DFT results

Compound & Symmetry & System & Theory & Remark & Result & experiment \\
\hline
Si$_4$C$_3$Ge & I-42m & -0.8% uniaxial strain along [001] & r2SCAN meta-GGA & - & average transverse strain 0.203 % & - \\
GaCo$_3$ & I4/mmm & - & HSEsol & doubtful: the cell isn't fully relaxed & computed band-gap energy 0.00 eV & - \\
altaite (PbTe) & - & +0.75% uniaxial strain along [110] & DFT (PBEsol) & - & V/N 33.5 Å3/atom & unstrained PbTe (Fm-3m): volume 33.73 Å³/atom (diffraction) \\
NiSn & P63/mmc & on the lattice of PtSn & SOGGA & without LO-TO splitting & ω$_{max}$(Γ) 156 cm⁻¹ & - \\